Crystal	Symmetry	Case	Functional	Remark	Result	observed
InRh$_6$Ir	P4/mmm, #123	[001] axis strained uniaxially by +3%	PET-OMAD-S (machine-learned potential)	-	volume per atom 14.4 Å^3/atom	-
Ga$_2$Hf$_6$C	P4/mmm, #123	-	GGA-PBEsol	-	density of states N(E) averaged over approximately E$_F$ ± 0.2 eV 0.751 states/eV per atom; Voigt–Reuss–Hill shear modulus 72.48 GPa; Hill Young's modulus E$_H$ 184.5 GPa; C$_{11}$ 252.0 GPa; C$_{12}$ 77.32 GPa; C$_{13}$ 93.10 GPa	-
H$_4$NiO$_2$Br$_2$	C2/m, #12	-	r²SCAN	-	formation energy -0.97 eV/atom	-
In$_4$NSb$_3$	R3m, #160	pressurized to 1.5 GPa	HSE	-	theoretical band-gap energy 0.00 eV	-
Ni$_3$Cr	Pmmm, #47	(001) biaxial strain, ε = +1%	r²SCAN	-	volume per atom 11.2 Å^3/atom	-
alpha-CoNaO$_2$	-	-	GGA-PBEsol	-	effective mass of electrons 1.06 m_0	-
FeB	Cmcm, #63	[010] axis strained uniaxially by +0.5%	PBEsol+DMFT	-	maximum long-time d-shell magnetic moment in the paramagnetic phase 0.810 Bohr magnetons; largest equal-time local magnetic moment of any d shell 1.847 Bohr magnetons; mass enhancement factor 2.330	-
Cu$_3$Au	I4/mmm, #139	-	optB86b-vdW	-	density of states N(E) averaged over approximately E$_F$ ± 0.2 eV 0.289 states/eV per atom; average v$_F$ 10.37 10⁵ m/s	-
Ca2Sr2SiGe	P-4m2	-	HSE12s	-	theoretical E$_g$^dir 0.800 eV	-
Ti2Mo2Se3Te5	Cm	at 8 GPa	vdW-DF2	-	density of states N(E) averaged over approximately E$_F$ ± 0.4 eV 0.696 states/eV per atom	-
Zr3SSe3Te2	P3m1	-	r2SCAN+D3(BJ)	-	formation energy -1.44 eV/atom	-
Sc3Pd	Cmcm	-	r²SCAN	-	density of states N(E) averaged over approximately E$_F$ ± 0.2 eV 1.410 states/eV per atom	-
Be$_2$Cd$_3$STe$_4$	Cm, #8	+3% [010]/[100] shear strain	HSE	-	theoretical band-gap energy 1.98 eV	-
Re$_3$V$_4$	R$\bar{3}$m, #166	-	AM05	-	density of states N(E) averaged over approximately E$_F$ ± 0.2 eV 0.477 states/eV per atom	-
Sr3Pt	P6322	-	HSE	-	formation energy -0.56 eV/atom	-
Cu2CoGeTe4	I-42m	-	PET-OMat-S (machine-learned potential)	not the ground state	B$_0$ 37 GPa	-
MnP-type PdGe	Pnma, #62	pressurized to 7.5 GPa	MS2	-	density of states N(E) averaged over approximately E$_F$ ± 0.2 eV 0.227 states/eV per atom	-
Pt	R-3m	-2% biaxial strain in the (0001) plane	MEAM (force field)	-	volume per atom 14.8 Å^3/atom	unstrained Pt (Fm-3m): volume 15.08 Å³/atom (diffraction)
Nb$_3$TaB$_4$	Pm$\bar{3}$m, #221	[110] axis strained uniaxially by +0.8%	r²SCAN	-	density of states N(E) averaged over approximately E$_F$ ± 0.2 eV 0.210 states/eV per atom; total energy per atom referenced to zero strain 0.868 meV atom⁻¹; axial stress under uniaxial loading (tensile positive) 2.841 GPa	-
K2GeBr6	I4/m	-	GGA-PBEsol	-	formation energy -1.22 eV/atom	-
CdZnSr$_4$Si$_4$O$_2$S$_{12}$	P$\bar{4}$, #81	[100] axis strained uniaxially by +1%	r2SCAN+D3(BJ)-ATM	-	effective mass of electrons 0.40 m_0	-
CuCa$_2$PbSi$_2$O$_8$	P$\bar{3}$m1, #164	lattice fixed to that of BaCa$_2$CuSi$_2$O$_8$	GGA-PBEsol	-	density of states N(E) averaged over approximately E$_F$ ± 0.4 eV 0.183 states/eV per atom; electron spin polarization in an energy window around E$_F$ -95.71 %; largest single-site spin moment (m$_{max}$) 0.687 Bohr magnetons	-
Al$_6$Zn$_6$ScY$_2$	Fmmm, #69	[001] axis strained uniaxially by -1.2%	HISS	-	density of states N(E) averaged over approximately E$_F$ ± 0.4 eV 0.201 states/eV per atom; total energy per atom referenced to zero strain 1.440 meV atom⁻¹; axial stress under uniaxial loading (tensile positive) -2.121 GPa	-
V5MnFe4	P4/mmm	-	rVV10	-	volume per atom 12.0 Å^3/atom	-
PtRh$_2$Sr$_2$	Immm, #71	-	PET-OMat-S (machine-learned potential)	-	formation energy -0.42 eV/atom	-
C$_3$H$_5$N$_5$	P2$_1$/c, #14	pressurized to 1 GPa	rVV10	-	volume per atom 8.3 Å^3/atom	C3H5N5 (P21/c) at ambient pressure: volume 9.01 Å³/atom (298 K, diffraction)
Ba3Ta2CrO9	P-3m1	-	r²SCAN	-	formation energy -3.13 eV/atom	-
CuPt$_4$Ti	F$\bar{4}$3m, #216	lattice fixed to that of TiCo$_4$Cu	GGA-PBEsol	-	Hill-averaged Poisson ratio 0.365; polycrystalline longitudinal sound velocity 7.581 km s⁻¹; speed of sound (shear waves, polycrystal) 3.496 km s⁻¹; Debye temperature from elastic constants 520.2 K	-
BaTi2AlO6	Cm	+2% uniaxial strain along [001]	MACE-MPA-0 (machine-learned potential)	-	total energy per atom referenced to zero strain 3.617 meV atom⁻¹; axial stress under uniaxial loading (tensile positive) 4.988 GPa	-
In$_2$Zr$_5$C$_3$	R$\bar{3}$m, #166	-	HSE	-	volume per atom 17.2 Å^3/atom	-
Y$_4$NO$_3$	Pm$\bar{3}$m, #221	-	LDA	-	volume per atom 13.3 Å^3/atom	-
Au$_2$Mg$_2$Ba	I4/mmm, #139	-	HSE	doubtful: it includes the strain energy of another functional's geometry	formation energy -0.60 eV/atom	-